Within DFT-r2SCAN, Pb4Sn4SeTe7 in R3m, rhombohedral (at a pressure of 6 GPa) is found to have an average volume per atom of 29.6 Å3/atom. Ru2CoNiSi4 in Cmmm (+1.5% biaxial strain in the (010) plane) was studied in DFT-PBEsol, where its average volume per atom equals 11.8 Å3/atom. C15H10O2 in P-1, triclinic (at a pressure of 3 GPa) was studied in rVV10, where its average volume per atom equals 8.1 Å3/atom. In experiments on C15H10O2 (P-1) at ambient pressure, the volume is 9.78 Å³/atom (296 K, diffraction). Ba2NiGe2O7 in P-42_1m, tetragonal was studied in PET-OMat-S (machine-learned potential), where its average volume per atom equals 16.9 Å3/atom. C14 TiCr2 in P63/mmc was studied in MS1, where its average volume per atom equals 13.1 Å3/atom. As measured, it has a volume of 14.05 Å³/atom (diffraction). NbMoAlC in P-3m1 was studied in DFT-r2SCAN, where its average volume per atom equals 13.9 Å3/atom. Within MS1, LiSe in P63/mmc is found to have an average volume per atom of 19.6 Å3/atom. Within DFT-PBEsol, MgPb4Se5 in R-3m is found to have an average volume per atom of 26.8 Å3/atom. LiUFe4Sb4 in Cmmm, orthorhombic was studied in PET-OMat-S (machine-learned potential), where its average volume per atom equals 19.8 Å3/atom. Ag4InGaB2S8 in C2, monoclinic was studied in DFT-r2SCAN, where its average volume per atom equals 19.5 Å3/atom. Within DFT-PBEsol, PdIr3Ge2 in P-6m2, hexagonal is found to have an average volume per atom of 14.3 Å3/atom. Ru4CuAl3 in P4/mmm was studied in DFT-r2SCAN, where its average volume per atom equals 13.1 Å3/atom. PdPbCl6 in R-3m, rhombohedral was studied in rev-vdW-DF2, where its average volume per atom equals 26.7 Å3/atom. Within N12, BaCaPb in P4/nmm, tetragonal is found to have an average volume per atom of 39.6 Å3/atom. Within PET-OMat-S (machine-learned potential), Fe10Ga5Sn in Immm, orthorhombic is found to have an average volume per atom of 13.0 Å3/atom. Within PET-OMat-S (machine-learned potential), CrNi3 in I4/mmm is found to have an average volume per atom of 11.0 Å3/atom.